{"compound": "barium copper arsenide BaCu₄As₂", "space_group": "Cmmm, #65", "system": "+1.2% biaxial strain in the (100) plane", "method": "DFT-PBEsol", "lowest zone-center optical phonon frequency (negative if imaginary) [cm⁻¹]": 28.60}
{"compound": "ordered Mg₀.₅Zn₀.₅O", "space_group": "Cmmm, #65", "system": "at 1.5 GPa", "method": "DFT (r2SCAN)", "calculated bandgap [eV]": 2.61, "expt.": "Mg0.5Zn0.5O (alloy, P63mc): band gap = 4.5 eV (film)"}